| Compound | Symmetry | System | Theory | Remark | Result | experimental value |
|---|---|---|---|---|---|---|
| cassiterite (stannic oxide) | - | (100) facet, film thickness 4.8 Å | HSE06@PBE | - | calculated bandgap 3.25 eV | SnO2 (P42/mnm): band gap 3.7 eV (n-type) |
| monoclinic ordered Ge0.5Si0.5O2 | No. 14 | - | DFT (PBE) | - | ΔEf -2.10 eV per atom | - |
| orthorhombic cuprous sulfate (Cu2SO4) | No. 70 | - | r2SCAN+D3(BJ) | - | lattice parameter along the a axis 4.317 angstrom; unit-cell parameter b 10.90 angstrom; lattice parameter c 14.50 angstrom; mass per unit volume 4.343 g/cm³; nearest-neighbor distance averaged over all atoms 1.600 angstrom; mean interlayer distance 3.625 angstrom | a = 4.748 Å (diffraction, on the paper's own axes), density 3.605 g/cm³ |
| tetragonal niobium phosphide (NbP) | No. 109 | silicon on the phosphorus site (Si_P), 1 out of 18 | DFT (PBEsol) | - | ΔE_sub 1.57 eV | - |
| tetragonal niobium tetratelluride (NbTe4) | No. 124 | (110) facet, film thickness 9.4 Å | DFT (PBE) | - | specific surface energy 0.14 J/m² | - |
| orthorhombic tricobalt boride (Co3B) | No. 62 | (010) facet, film thickness 9.8 Å | r2SCAN meta-GGA | doubtful: it includes the strain energy of another functional's geometry | specific surface energy 2.87 J/m² | - |
| cristobalite-type germanium oxide(100) slab | No. 92 | film thickness 9.9 Å | DFT (PBE) | - | calculated bandgap 3.29 eV | bulk GeO2 (rutile, P42/mnm): band gap 4.68 eV |
| Cs3As2I9 | P-3m1 | - | HSE06@PBE | - | calculated bandgap 2.11 eV | - |